Simulation summary

With r2SCAN, we obtain for La3Mg2SbO9 (P21/c) an average volume per atom of 13 Å³ per atom.
With r2SCAN, we obtain for Sr2PuRuO6 (P21/c) an average volume per atom of 14 Å³ per atom.
With r2SCAN, we obtain for Tl2TmF5 (Immm, #71) an average volume per atom of 20 Å³ per atom.
With r2SCAN, we obtain for Ra2CdReO6 (Fm-3m) an average volume per atom of 15 Å³ per atom.
Calculations on SrLaY<sub>2</sub>Fe (No. 123) with r2SCAN yield an average volume per atom of 34 Å³ per atom.
Calculations on Sr<sub>2</sub>CuPdO<sub>5</sub> (No. 36) with r2SCAN yield an average volume per atom of 13 Å³ per atom.
With r²SCAN+rVV10, we obtain for olivine-type Li<sub>2</sub>ZnI<sub>4</sub> an average volume per atom of 31 Å³ per atom. When Li2ZnI4 (Pnma) is measured, the volume is 31.79 Å³/atom (diffraction).
Calculations on Ce4ZnSe3 (Pm-3m) with r²SCAN+rVV10 yield an average volume per atom of 27 Å³ per atom.
With r2SCAN, we obtain for Zr<sub>6</sub>ZnIn (No. 123) an average volume per atom of 21 Å³ per atom.
Calculations on TbDySi<sub>2</sub>O<sub>7</sub> (No. 5) with r2SCAN yield an average volume per atom of 13 Å³ per atom.
With r2SCAN, we obtain for Fe<sub>5</sub>Ni<sub>6</sub>Ge (No. 71) an average volume per atom of 11 Å³ per atom.
With r2SCAN, we obtain for Li<sub>5</sub>GaGe<sub>2</sub>O<sub>8</sub> (No. 4) an average volume per atom of 11 Å³ per atom.
With r2SCAN, we obtain for TbFe2Ge2 (I4/mmm, #139) an average volume per atom of 17 Å³ per atom.
Calculations on U<sub>4</sub>FeGa<sub>12</sub> (No. 229) with r2SCAN yield an average volume per atom of 19 Å³ per atom.
Calculations on MgCoAs<sub>2</sub>O<sub>7</sub> (No. 14) with r²SCAN+U yield an average volume per atom of 12 Å³ per atom.
With r2SCAN, we obtain for BaCoSi<sub>2</sub> (No. 59) an average volume per atom of 20 Å³ per atom.
With r2SCAN, we obtain for AgInF<sub>6</sub> (No. 148) an average volume per atom of 14 Å³ per atom.
With r2SCAN, we obtain for CrRh4Ir (Cmmm) an average volume per atom of 14 Å³ per atom.
With r2SCAN, we obtain for AgScSe<sub>2</sub> (No. 164) an average volume per atom of 22 Å³ per atom.
With r²SCAN+rVV10, we obtain for Bi<sub>5</sub>O<sub>7</sub>F (No. 12) an average volume per atom of 17 Å³ per atom.
Calculations on Tl3CeF7 (Cm, #8) with r2SCAN yield an average volume per atom of 20 Å³ per atom.
Calculations on LaY<sub>4</sub>Rh<sub>5</sub> (No. 123) with r2SCAN yield an average volume per atom of 21 Å³ per atom.
Calculations on Li2CrPaSe4 (P2/m) with r2SCAN yield an average volume per atom of 22 Å³ per atom.
Calculations on C<sub>11</sub>H<sub>10</sub>N<sub>2</sub>O<sub>2</sub>S<sub>2</sub> (No. 2) with r²SCAN+rVV10 yield an average volume per atom of 10 Å³ per atom.
With r2SCAN, we obtain for KLaCdO<sub>3</sub> (No. 11) an average volume per atom of 16 Å³ per atom.
Calculations on BaCoSbO<sub>5</sub> (No. 15) with r²SCAN+U yield an average volume per atom of 14 Å³ per atom.
With r2SCAN, we obtain for Sc<sub>2</sub>Ir<sub>4</sub>GaSi<sub>3</sub> (No. 115) an average volume per atom of 16 Å³ per atom.
Calculations on LaPd<sub>2</sub>Ga<sub>5</sub> (No. 71) with r2SCAN yield an average volume per atom of 18 Å³ per atom.
With r2SCAN, we obtain for GdCoGa<sub>2</sub> (No. 65) an average volume per atom of 18 Å³ per atom.
With r2SCAN, we obtain for Mg2ScCr3Se8 (R-3m) an average volume per atom of 23 Å³ per atom.
Calculations on TlBr<sub>2</sub>F (No. 12) with r²SCAN+rVV10 yield an average volume per atom of 29 Å³ per atom.
With r2SCAN, we obtain for Ti4Pd5Cu (P4/mmm) an average volume per atom of 15 Å³ per atom.